Simulation summary

We ran PET-MAD-S 1.6 (machine-learned potential) on Sc4Te2VZr2 (Amm2) and found that its shear modulus (Hill average) is 37.40 GPa, its Young's modulus (Hill average) is 95.26 GPa, its highest zone-centre vibration of the computed cell is 277.8 cm⁻¹, its energy of mixing from Zr6VTe2 and Sc6VTe2 in the P-62m structure is -27.45 meV/atom, its Poisson's ratio (Hill average) is 0.273 and its longitudinal speed of sound in a polycrystal is 4.668 km/s.
We ran PET-OMat-S (machine-learned potential) on GeS3SeSn (P1) and found that its shear modulus (Hill average) is 8.66 GPa, its Young's modulus (Hill average) is 21.35 GPa, its highest zone-centre vibration of the computed cell is 366.1 cm⁻¹ and its energy of mixing from SnGeS4 and SnGeSe4 in the I-4 structure is 1.727 meV/atom.
We ran PET-OMat-S (machine-learned potential) on Fe3Ni4Pd3Pt2 (P2/m) and found that its shear modulus (Hill average) is 79.23 GPa and its Young's modulus (Hill average) is 202.2 GPa.
We ran PET-OMat-S (machine-learned potential) on Al4CoPtRu2 (P4/mmm) and found that its shear modulus (Hill average) is 95.41 GPa, its Young's modulus (Hill average) is 244.3 GPa, its elastic constant C11 is 276.6 GPa, its elastic constant C12 is 144.1 GPa, its elastic constant C13 is 125.2 GPa and its elastic constant C33 is 326.0 GPa.
We ran MACE-MPA-0 (machine-learned potential) on TiW4 (C2/m) and found that its shear modulus (Hill average) is 117.1 GPa and its Young's modulus (Hill average) is 310.4 GPa.
When BiSbSeTe2 (R3m) is calculated with PBE+D3(BJ), the shear modulus (Hill average) is 25.37 GPa, the Young's modulus (Hill average) is 63.08 GPa, the elastic constant C11 is 84.20 GPa, the elastic constant C12 is 21.15 GPa, the elastic constant C13 is 28.32 GPa and the elastic constant C33 is 51.52 GPa.
We ran rigid-ion Morse (force field) on MnO3Zr (R3c) (remark: not the ground state) and found that its shear modulus (Hill average) is 93.09 GPa, its Young's modulus (Hill average) is 237.5 GPa, its elastic constant C11 is 288.1 GPa, its elastic constant C12 is 108.0 GPa, its elastic constant C13 is 132.5 GPa and its elastic constant C33 is 266.7 GPa.
When GeP2Si (Cm) is calculated with MACE-MPA-0+D3(BJ) (machine-learned potential), the shear modulus (Hill average) is 26.96 GPa and the Young's modulus (Hill average) is 67.06 GPa.
We ran PET-OMat-S (machine-learned potential) on HfN4Zr3 (Pm-3m) and found that its shear modulus (Hill average) is 131.2 GPa, its Young's modulus (Hill average) is 333.6 GPa, its highest zone-centre vibration of the computed cell is 474.3 cm⁻¹, its energy of mixing from ZrN and HfN in the Fm-3m structure is 0.968 meV/atom, its Poisson's ratio (Hill average) is 0.272 and its longitudinal speed of sound in a polycrystal is 6.902 km/s.
When C2Hf3N4W3 (P321) is calculated with PET-OMAD-S (machine-learned potential), the shear modulus (Hill average) is 184.7 GPa, the Young's modulus (Hill average) is 456.7 GPa, the highest zone-centre vibration of the computed cell is 708.3 cm⁻¹ and the energy of mixing from HfWN2 and HfWC2 in the P-6m2 structure is -80.41 meV/atom.
We ran SevenNet-l3i5 (machine-learned potential) on CN5Ti6 (P2/m) and found that its shear modulus (Hill average) is 150.7 GPa, its Young's modulus (Hill average) is 384.3 GPa and its Poisson's ratio (Hill average) is 0.275.
When GaInN2 (C2/m) is calculated with PET-OMat-S (machine-learned potential), the shear modulus (Hill average) is 65.99 GPa, the Young's modulus (Hill average) is 175.6 GPa, the Poisson's ratio (Hill average) is 0.331, the longitudinal speed of sound in a polycrystal is 5.811 km/s, the transverse speed of sound in a polycrystal is 2.922 km/s and the elastic Debye temperature is 433.2 K.
When Pb6S3SeTe2 (C2/m) is calculated with PET-OMAD-S (machine-learned potential), the shear modulus (Hill average) is 22.13 GPa, the Young's modulus (Hill average) is 57.42 GPa, the highest zone-centre vibration of the computed cell is 172.6 cm⁻¹, the energy of mixing from Pb2TeS and Pb2SeS in the R-3m structure is 5.668 meV/atom, the Poisson's ratio (Hill average) is 0.297 and the longitudinal speed of sound in a polycrystal is 3.080 km/s.
When CdHgS4Zn2 (P3m1) is calculated with Stillinger-Weber (force field), the shear modulus (Hill average) is 32.60 GPa, the Young's modulus (Hill average) is 86.45 GPa, the elastic constant C11 is 133.8 GPa, the elastic constant C12 is 59.46 GPa, the elastic constant C13 is 56.36 GPa and the elastic constant C33 is 132.2 GPa.
We ran PET-OMat-S (machine-learned potential) on Mn2FeNi (P4mm) and found that its shear modulus (Hill average) is 76.18 GPa, its Young's modulus (Hill average) is 185.0 GPa, its elastic constant C11 is 236.2 GPa, its elastic constant C12 is -21.89 GPa, its elastic constant C13 is 94.15 GPa and its elastic constant C33 is 188.7 GPa.
We ran GGA-PBEsol on Pb8SSe3Te4 (C2/m) and found that its shear modulus (Hill average) is 28.48 GPa, its Young's modulus (Hill average) is 71.71 GPa and its Poisson's ratio (Hill average) is 0.259.
When MoTa2W2 (Fmm2) is calculated with PET-MAD-S 1.6 (machine-learned potential), the shear modulus (Hill average) is 83.19 GPa, the Young's modulus (Hill average) is 216.6 GPa, the Poisson's ratio (Hill average) is 0.302, the longitudinal speed of sound in a polycrystal is 4.220 km/s, the transverse speed of sound in a polycrystal is 2.249 km/s and the elastic Debye temperature is 292.9 K.
When HgTe (F-43m) is measured, the shear modulus is 14.7 GPa, the Young's modulus is 39.4 GPa (290 K, Hill average from single-crystal stiffnesses), the C11 is 54.8 GPa (zincblende, 290 K), the C12 is 38.1 GPa (zincblende, 290 K), the C44 is 22.2 GPa and the Poisson's ratio is 0.35 (290 K, Hill average from single-crystal stiffnesses). When zinc-blende HgTe is calculated with PET-OMAD-S (machine-learned potential), the shear modulus (Hill average) is 8.85 GPa, the Young's modulus (Hill average) is 24.61 GPa, the elastic constant C11 is 42.46 GPa, the elastic constant C12 is 34.82 GPa, the elastic constant C44 is 15.36 GPa and the Poisson's ratio (Hill average) is 0.390.
When TaNbO3 (Cm) is calculated with PET-MAD-S 1.6 (machine-learned potential), the shear modulus (Hill average) is 103.7 GPa, the Young's modulus (Hill average) is 263.2 GPa, the Poisson's ratio (Hill average) is 0.269, the longitudinal speed of sound in a polycrystal is 5.935 km/s, the transverse speed of sound in a polycrystal is 3.338 km/s and the elastic Debye temperature is 490.1 K.
When Ba3SrZr4O12 (Im-3m) is calculated with rigid-ion Morse (force field), the shear modulus (Hill average) is 102.3 GPa, the Young's modulus (Hill average) is 258.2 GPa, the highest zone-centre vibration of the computed cell is 884.2 cm⁻¹, the Poisson's ratio (Hill average) is 0.262, the longitudinal speed of sound in a polycrystal is 7.282 km/s and the transverse speed of sound in a polycrystal is 4.138 km/s.
We ran PET-OMAD-S (machine-learned potential) on TiPdSi2 (Pmn21) and found that its shear modulus (Hill average) is 49.95 GPa, its Young's modulus (Hill average) is 135.5 GPa, its Poisson's ratio (Hill average) is 0.356, its longitudinal speed of sound in a polycrystal is 6.004 km/s, its transverse speed of sound in a polycrystal is 2.837 km/s and its elastic Debye temperature is 393.6 K.
We ran PET-MAD-S 1.6 (machine-learned potential) on Sn3Te4Zn (Pm-3m) and found that its shear modulus (Hill average) is 23.36 GPa, its Young's modulus (Hill average) is 58.92 GPa, its highest zone-centre vibration of the computed cell is 81.62 cm⁻¹, its Poisson's ratio (Hill average) is 0.261, its longitudinal speed of sound in a polycrystal is 3.363 km/s and its transverse speed of sound in a polycrystal is 1.912 km/s.
When N7Sc6Y (C2/m) is calculated with PET-MAD-S 1.6 (machine-learned potential), the shear modulus (Hill average) is 156.6 GPa, the Young's modulus (Hill average) is 366.2 GPa and the Poisson's ratio (Hill average) is 0.170.
We ran PET-OMAD-S (machine-learned potential) on Ge3Si4Sn3 (R3m) and found that its shear modulus (Hill average) is 29.63 GPa, its Young's modulus (Hill average) is 76.55 GPa, its elastic constant C11 is 106.3 GPa, its elastic constant C12 is 40.28 GPa, its elastic constant C13 is 35.46 GPa and its elastic constant C33 is 116.8 GPa.
When Al2Ga3InN6 (P-4m2) is calculated with SevenNet-l3i5 (machine-learned potential), the shear modulus (Hill average) is 85.86 GPa, the Young's modulus (Hill average) is 219.5 GPa, the elastic constant C11 is 315.5 GPa, the elastic constant C12 is 49.70 GPa, the elastic constant C13 is 132.9 GPa and the elastic constant C33 is 224.3 GPa.
We ran PET-OMAD-S (machine-learned potential) on SiSn (F-43m) and found that its shear modulus (Hill average) is 30.21 GPa, its Young's modulus (Hill average) is 76.88 GPa, its elastic constant C11 is 83.84 GPa, its elastic constant C12 is 42.47 GPa, its elastic constant C44 is 38.95 GPa and its Poisson's ratio (Hill average) is 0.272.
We ran PET-OMAD-S (machine-learned potential) on Cu4Bi3SbS8 (Pm) and found that its shear modulus (Hill average) is 24.02 GPa, its Young's modulus (Hill average) is 63.35 GPa, its highest zone-centre vibration of the computed cell is 327.8 cm⁻¹, its energy of mixing from CuBiS2 and CuSbS2 in the Pnma structure is 1.256 meV/atom, its Poisson's ratio (Hill average) is 0.319 and its longitudinal speed of sound in a polycrystal is 3.795 km/s.
We ran PET-OMat-S (machine-learned potential) on HfWN2 (P-6m2) and found that its shear modulus (Hill average) is 190.0 GPa, its Young's modulus (Hill average) is 472.2 GPa, its elastic constant C11 is 560.3 GPa, its elastic constant C12 is 146.5 GPa, its elastic constant C13 is 184.9 GPa and its elastic constant C33 is 608.5 GPa.
When ZnCdSi2Bi4 (I-4) is calculated with SevenNet-0 (machine-learned potential), the shear modulus (Hill average) is 5.87 GPa, the Young's modulus (Hill average) is 16.67 GPa, the highest zone-centre vibration of the computed cell is 266.8 cm⁻¹, the energy of mixing from CdSiBi2 and ZnSiBi2 in the I-42d structure is 2.170 meV/atom, the Poisson's ratio (Hill average) is 0.420 and the longitudinal speed of sound in a polycrystal is 2.525 km/s.
We ran PET-OMAD-S (machine-learned potential) on Al3As2Ga2P2Sb (Cm) and found that its shear modulus (Hill average) is 36.68 GPa, its Young's modulus (Hill average) is 93.07 GPa, its highest zone-centre vibration of the computed cell is 420.4 cm⁻¹ and its energy of mixing from Ga2Al3As2Sb3 and Ga2Al3As2P3 in the Cm structure is 17.75 meV/atom.
We ran PET-OMat-S (machine-learned potential) on GaN5Sc4 (C2/m) and found that its shear modulus (Hill average) is 123.6 GPa and its Young's modulus (Hill average) is 305.2 GPa.
When HfHgO3 (R32) is calculated with MACE-MPA-0 (machine-learned potential), the shear modulus (Hill average) is 27.25 GPa, the Young's modulus (Hill average) is 68.27 GPa, the elastic constant C11 is 152.8 GPa, the elastic constant C12 is 86.79 GPa, the elastic constant C13 is -14.18 GPa and the elastic constant C33 is 69.74 GPa.